Simulation summary

r2SCAN0 run on Cs2CO3 (P21/c) finished: cell length a = 6.081 Å, lattice constant b = 10.056 Å, c-axis lattice parameter = 8.292 Å, unit-cell angle β = 97.07 degrees
MS2 run on hexagonal ErSi2 finished: cell length a = 4.002 Å, c-axis lattice parameter = 3.890 Å; vs observed: a = 3.799, c = 4.09 Å (hexagonal, AlB2 type, Si-deficient, also given as ErSi1.7)
B3LYP run on Tl4CdI6 (P4/mnc) (remark: it relaxed far from the starting structure) finished: cell length a = 9.962 Å, c-axis lattice parameter = 10.215 Å; vs observed: a = 9.231, c = 9.595 Å (293 K, diffraction)
BEEF-vdW run on Ni12LaB6 (Cmc21) finished: cell length a = 9.657 Å, lattice constant b = 7.450 Å, c-axis lattice parameter = 11.148 Å; vs observed: a = 9.598, b = 7.414, c = 11.075 Å (diffraction, on the paper's own axes)